## Sr<sub>2</sub>TeI<sub>2</sub> in R-3m
LDA results
lowest optical phonon frequency at Γ (imaginary shown as negative): 47.38 cm⁻¹

## SbAlO<sub>2</sub>S in P4mm
BLYP results
orientationally averaged effective hole mass (harmonic average): 0.603 m₀

## ordered Al<sub>2</sub>Se<sub>0.5</sub>S<sub>2.5</sub> in P1
PET-OMAD-S+D3(BJ) (machine-learned potential) results
enthalpy of formation: -1.06 eV per atom

## TaRhCo in P63/mmc
HSE06 results
volume: 13.5 Å3/atom

## Pd7Cd in Fm-3m, +1.2% uniaxial strain along [110]
r2SCAN results
volume: 15.4 Å3/atom

## Ag<sub>3</sub>Li in Pm-3m, on the lattice of PtAg3
PBEsol results
lowest optical phonon frequency at Γ (imaginary shown as negative): 111.0 cm⁻¹

## In<sub>4</sub>GeS<sub>3</sub> in I4/mmm, -1% uniaxial strain along [100]
PBEsol results
remark: without LO-TO splitting
highest-frequency Γ mode without LO–TO splitting: 215 cm⁻¹

## IrNi<sub>2</sub>Mn<sub>3</sub>Hf<sub>6</sub> in Immm
MACE-MPA-0 (machine-learned potential) results
G<sub>H</sub>: 61.48 GPa
Young's modulus E in the Hill approximation: 162.2 GPa
maximum zone-centre phonon frequency ω<sub>max</sub> of the modelled cell: 184.6 cm⁻¹
mixing energy relative to Hf<sub>2</sub>MnIr and Hf<sub>2</sub>MnNi in the Fm-3m structure: 7.325 meV atom⁻¹
Hill-averaged Poisson ratio: 0.319
polycrystalline longitudinal sound velocity: 4.185 km/s

## ZnCuZrMg in F-43m
WC results
enthalpy of formation: -0.21 eV per atom

## Pt2Ni2GeSi in P4mm
PBEsol+SOC results
DOS near E<sub>F</sub> (about ±0.2 eV): 0.135 states/eV per atom

## SrCO<sub>3</sub> in R3m, +2% uniaxial strain along [1-100], other dimensions held
r2SCAN results
remark: without LO-TO splitting
highest-frequency Γ mode without LO–TO splitting: 1435 cm⁻¹
experimental value: unstrained SrCO3 (Pnma): highest zone-centre phonon = 1546 cm⁻¹ (298 K, Raman spectroscopy)

## SnPb<sub>2</sub>SrTe<sub>4</sub> in P4/mmm
GW (G₀W₀@r²SCAN) results
calculated band gap: 0.78 eV

## AgBSe<sub>2</sub> in C2/m
rev-vdW-DF2 results
DOS near E<sub>F</sub> (about ±0.2 eV): 0.303 states/eV per atom

## CuAg in R-3m, on the lattice of PtCu
PBEsol results
bulk resistivity at room temperature: 2.0 μΩ-cm

## NiTiGe in Pnma, -1.5% biaxial strain in the (001) plane
r2SCAN results
strain energy: 5.927 meV atom⁻¹
⟨σ<sub>∥</sub>⟩ (tension positive): -4.725 GPa

## SrCdO₂ in Pnma, on the lattice of SrZnO2
HSE06 results
calculated band gap: 2.21 eV

## V<sub>3</sub>C<sub>2</sub>N in Immm
PBEsol results
enthalpy of formation: -0.76 eV per atom

## HfScP<sub>2</sub> in R-3m
LDA results
enthalpy of formation: -1.51 eV per atom

## GaAlP2 in P-4m2, +3% uniaxial strain along [100]
PBEsol results
remark: without LO-TO splitting
highest-frequency Γ mode without LO–TO splitting: 433 cm⁻¹

## NiTaSi in F-43m, -2% biaxial strain in the (001) plane
HISS results
calculated band gap: 0.00 eV

## MnFe2ZnN in P4/mmm
MACE-MPA-0 (machine-learned potential) results
enthalpy of formation: -0.21 eV per atom

## delafossite AlAgO<sub>2</sub> in R-3m, +1.6% biaxial strain in the (10-10) plane
HSE06 results
volume: 11.3 Å3/atom
experimental value: unstrained AlAgO2 (P63/mmc): volume = 11.09 Å³/atom (diffraction)

## InRbS<sub>2</sub> in I4/mcm
AM05 results
m<sub>e</sub>*: 0.28 m₀

## Rb<sub>2</sub>La<sub>2</sub>SSe<sub>3</sub> in No. 156, using the Cs<sub>2</sub>La<sub>2</sub>SSe<sub>3</sub> cell parameters
r2SCAN results
lowest optical phonon frequency at Γ (imaginary shown as negative): 25.69 cm⁻¹
average electronic part of the relative permittivity: 4.487
polarization-averaged long-wavelength refractive index: 2.118
signed birefringence (n<sub>ε</sub> − n<sub>ω</sub>): -0.245